First-principles data

With r2SCAN+rVV10, we obtain for Sb1 Te6 Y3 [C2/m] a formation energy of -1.23 eV per atom.

Calculations on O4 Si1 V2 [Fd-3m] with r2SCAN+U yield a net magnetic moment of 0.00 μB per atom.

Calculations on triclinic FeVO4 [P-1] with r2SCAN+U yield a volume of 13.0 Å³ per atom. Experimentally, FeVO4 (P-1) has a volume of 12.85 Å³/atom (diffraction).

Calculations on Ca1 Mn1 O6 Pt2 [P2/m] (temperature: 300) with Boltzmann equation in PET-OMat, on a structure that the potential relaxed and DFT didn't yield a share of the lattice thermal conductivity that is tunnelling between modes at 300 K by the Boltzmann equation in a learned potential of 2.40 %, a share of the heat-carrying phonons' scattering that is by four-phonon collisions at 300 K by the Boltzmann equation in a learned potential of 4.3 %, a free path beyond which half of the heat is carried at 300 K by the Boltzmann equation in a learned potential of 65.4 nm, a lattice thermal conductivity along a at 300 K by the Boltzmann equation in a learned potential of 15.91 W/(m K), a lattice thermal conductivity along b at 300 K by the Boltzmann equation in a learned potential of 9.24 W/(m K) and a lattice thermal conductivity along c at 300 K by the Boltzmann equation in a learned potential of 12.87 W/(m K).

With AMSET without the carriers' screening of phonons (r2SCAN's bands fitted to HSE06's, with spin-orbit coupling), we obtain for Ba1 Cu2 O2 [I4$_1$/amd] (temperature: 300, bands: hse06, carriers: holes, doping: 19) a Seebeck coefficient with 10¹⁹ holes per cm³ at 300 K by AMSET of 358 μV/K, a peak power factor with holes at 300 K by AMSET of 1.1 μW/(cm K²), a peak power factor with holes at 300 K by AMSET along the best axis of 2.5 μW/(cm K²), a ratio of the best axis's peak power factor with holes at 300 K by AMSET to the worst axis's at that doping of 5.6 and a peak figure of merit with holes at 300 K for an assumed lattice of 0.03.

Calculations on Zn4Be3Si3O13 [P-43n] (temperature: 300) with DFT-r2SCAN yield a lattice thermal conductivity in its best direction at 300 K by the Boltzmann equation in r2SCAN of 18.93 W/(m K), a mean lattice thermal conductivity with one isotope of each element at 300 K by the Boltzmann equation in r2SCAN of 19.26 W/(m K), a share of the heat-carrying phonons' scattering that is by four-phonon collisions at 300 K by the Boltzmann equation in r2SCAN of 4.0 %, a free path beyond which half of the heat is carried at 300 K by the Boltzmann equation in r2SCAN of 204.3 nm, a lattice thermal conductivity along a at 300 K by the Boltzmann equation in r2SCAN of 18.93 W/(m K) and a lattice thermal conductivity along b at 300 K by the Boltzmann equation in r2SCAN of 18.93 W/(m K).

With r2SCAN with independent particles and HSE06's gap, we obtain for α-Si$_3$N$_4$ [P31c] (gap: HSE06, wavelength: 589, thickness: 500) a spread of the onset of absorption between polarisations of 0.02 eV, an absorption coefficient at 589 nm of 0.00 per μm, a limiting solar efficiency of a film 500 nm thick of 0.0 %, an electronic permittivity by independent particles of 3.83 and a Abbe number of 54.5. In the lab, Si3N4 (P63/m) shows an electronic permittivity of 4.

With r2SCAN+rVV10, we obtain for CoIr2S4 [Fd-3m] a net magnetic moment of 0.00 μB per atom.

With strained cells' levels (r2SCAN, without spin-orbit coupling), we obtain for Mo3 O8 Zn2 [P6$_3$mc] (temperature: 900, bands: hse06, carriers: electrons, doping: 19) an electrons' deformation potential of 0.7 eV.

With DFT-r2SCAN, we obtain for Au2 Sn2 Sr1 [P4/nmm] a formation energy of -0.58 eV per atom.

Calculations on the (111) surface of Al1 Cu1 Ga1 Nb1 [Pmmm] with DFT-r2SCAN yield a work function of 4.56 eV.

With r2SCAN+rVV10, we obtain for the (0001) surface of Cd1 Cl2 S4 Sn1 Ti1 [P3m1] (another termination) a surface energy of 0.13 J/m².

With DFT-r2SCAN, we obtain for Ag1 Ge1 O5 Ta1 [C2/c] a volume of 13.2 Å³ per atom.

Calculations on Al1 Te2 Tl1 [I4/mcm] with r2SCAN+rVV10 yield a computed least direct gap of 0.88 eV.

With Boltzmann equation in PET-MAD, on a structure that the potential relaxed and DFT didn't, we obtain for InAlSb2 [R3m] (temperature: 300) a mean lattice thermal conductivity at 300 K by the Boltzmann equation in a learned potential of 14.68 W/(m K), a lattice thermal conductivity in its best direction at 300 K by the Boltzmann equation in a learned potential of 15.73 W/(m K), a lattice thermal conductivity in its worst direction at 300 K by the Boltzmann equation in a learned potential of 12.59 W/(m K), a ratio of the best direction's lattice thermal conductivity to the worst's at 300 K by the Boltzmann equation in a learned potential of 1.25, a mean lattice thermal conductivity with one isotope of each element at 300 K by the Boltzmann equation in a learned potential of 14.80 W/(m K) and a mean width of the phonons, as a share of their frequency, at 300 K by the Boltzmann equation in a learned potential of 0.60 %.

With HSEsol, we obtain for Hf3 K2 O8 [C2/m] a volume of 16.5 Å³ per atom.

With DFT-HSE06, we obtain for Al2 As3 Ga1 Si2 [P6$_3$mc] a complexity factor of the electrons in HSE06 of 12.2, an electron mass in HSE06, in the lightest direction of 0.27 mₑ, an electron mass in HSE06, in the heaviest direction of 4.28 mₑ, a least vertical distance from the electrons' band to the next, near its edge, in HSE06 of 0.00 eV, an assured complexity factor of the electrons in HSE06 of 12.2 and an assured density-of-states mass of the electrons in HSE06 of 2.05 mₑ.

With r2SCAN+U, we obtain for In1 Mo1 O4 [Cmmm] a formation energy of -1.96 eV per atom.

Calculations on Bi1 Cs2 Sb1 [P2$_1$2$_1$2$_1$] (temperature: 300) with r2SCAN+rVV10 yield a lattice thermal conductivity along c at 300 K by the Boltzmann equation in r2SCAN of 0.24 W/(m K).

Calculations on Ce1 Hf7 O16 [P1] with DFT-HSE06 yield a computed band gap with spin-orbit coupling of 3.56 eV.

With r2SCAN+U, we obtain for CaMn(CO3)2 [R-3] (remark: without LO-TO splitting) a highest zone-center phonon frequency of 1433 cm⁻¹.

With r2SCAN+rVV10, we obtain for Cs3 I6 Na1 Te3 Zr2 [P6$_3$/mmc] a net magnetic moment of 0.00 μB per atom.

Calculations on Mo1 N1 Ta1 [P4/nmm] with the Boltzmann equation for a metal (r2SCAN, scaled by Ziman's formula, with PBEsol's spin-orbit correction) yield a phonon-limited resistivity at 77 K by Ziman's formula of 1.73 μΩ cm.

Calculations on HfZr7N8 [Fm-3m] with DFT-r2SCAN yield a logarithmic mean energy of the phonons that couple in r2SCAN of 28.7 meV, a London penetration depth without defects in r2SCAN of 33 nm, a coherence length without defects in r2SCAN of 51 nm, a spread of the superconducting gap over the Fermi surface in r2SCAN of 46 %, a product of λ and the phonons' mean square energy in r2SCAN of 1212 meV² and a depairing current density without defects of 178 MA/cm².

With DFT-r2SCAN, we obtain for Bi2O(SeO3)2 [P42/ncm] an electronic permittivity by r2SCAN of 5.17.

Calculations on B1 O8 Si1 Ta1 Zr1 [I-4m2] with DD-r2SCANH with spin-orbit coupling yield an excess of the least direct gap over the band gap by DD-r2SCANH of 0.15 eV.

With r2SCAN+rVV10, we obtain for the (011) surface of La2 S5 Zr1 [Pnma] a surface energy of 0.78 J/m².

With r2SCAN+rVV10, we obtain for Al4 Ba4 Ge3 Si1 [P-6m2] a shear modulus of 40 GPa and a Young's modulus of 94 GPa.

With DFT-r2SCAN, we obtain for Bi1 La1 Te3 Y3 [Pm-3m] a formation energy of -1.50 eV per atom.

With DFT-r2SCAN, we obtain for Li1 N4 Ti3 [Pm-3m] a computed band gap of 0.00 eV.

With DFT-r2SCAN, we obtain for the (110) surface of Al1 Ge1 In1 N4 Zn1 [I-4] a surface energy of 1.96 J/m².

With DFT-r2SCAN, we obtain for Ag1 Sc1 Se2 [I4$_1$/amd] a volume of 22.2 Å³ per atom.